Simulation summary

Within GLLB-SC, cristobalite-type GeO2 [P41212, no. 92] (ε_biax = +1.6% in the (100) plane) is found to have a calculated min. direct gap of 6.597 eV. In the lab, unstrained GeO2 (rutile, P42/mnm) shows a band gap of 4.68 eV.
orthorhombic SeO2 [P212121, no. 19] (at 2 GPa) was studied in r2SCAN0, where its calculated min. direct gap equals 5.959 eV.
Within DSH, orthorhombic TlNbF8 [Amm2, no. 38] is found to have a calculated min. direct gap of 6.910 eV and an optical transition energy (median) of 14.52 eV.
β-InSe [P63/mmc, no. 194] (at 2 GPa) was studied in evGW0@PBEsol, where its calculated min. direct gap equals 1.228 eV. In the lab, InSe (P63/mmc) shows a band gap of 1.34 eV (as the energy of the lowest free exciton, at 17 K, by optical absorption, on a single crystal).
monoclinic C6H4N2O4 [P21/c, no. 14] (at 4.5 GPa) was studied in HISS, where its calculated min. direct gap equals 3.413 eV.
ZrPtPb [F-43m] was studied in r2SCAN (remark: doubtful: two programs disagree under PBEsol), where its calculated min. direct gap equals 1.650 eV.
tetragonal ordered Sc2Si0.5Ge0.5O5 [I-4m2, no. 119] (sheared by +3% between the [110] and [001] axes) was studied in LDA, where its calculated min. direct gap equals 2.590 eV.
Within HSEsol, chalcopyrite ZnSiAs2 [I-42d] (-3.6% biaxial strain in the (110) plane, other dimensions held) is found to have a calculated min. direct gap of 1.335 eV. Measurements on unstrained ZnSiAs2 (I-42d) find a smallest direct gap of 2.12 eV (300 K, reflectance spectra).
hexagonal Ba3RhC3N3 [P63/m, no. 176] was studied in BEEF-vdW, where its calculated min. direct gap equals 0.927 eV.
orthorhombic ordered Cd0.2Hg0.4Zn0.4S [C2221, no. 20] was studied in HSE06, where its calculated min. direct gap equals 1.501 eV.
hexagonal SiHBr3 [P63, no. 173] (at 4 GPa) was studied in vdW-DF2, where its calculated min. direct gap equals 3.884 eV.
Within PBEsol+D3, tetragonal MgAg2GeSe4 [I-42m, no. 121] is found to have a calculated min. direct gap of 0.196 eV.
Cs2CeCl6 [Fm-3m] was studied in PBEsol0, where its calculated min. direct gap equals 4.362 eV.
monoclinic In5AlAs6 [Pm, no. 6] was studied in HSE06, where its calculated min. direct gap equals 0.726 eV.
rhombohedral Sr2TeCl2 [R-3m, no. 166] (with the lattice vectors of Sr2TeBr2) was studied in DD-PBE0, where its calculated min. direct gap equals 4.745 eV.
Within SCAN+rVV10, C22Cl14 [C2/m] is found to have a calculated min. direct gap of 1.974 eV.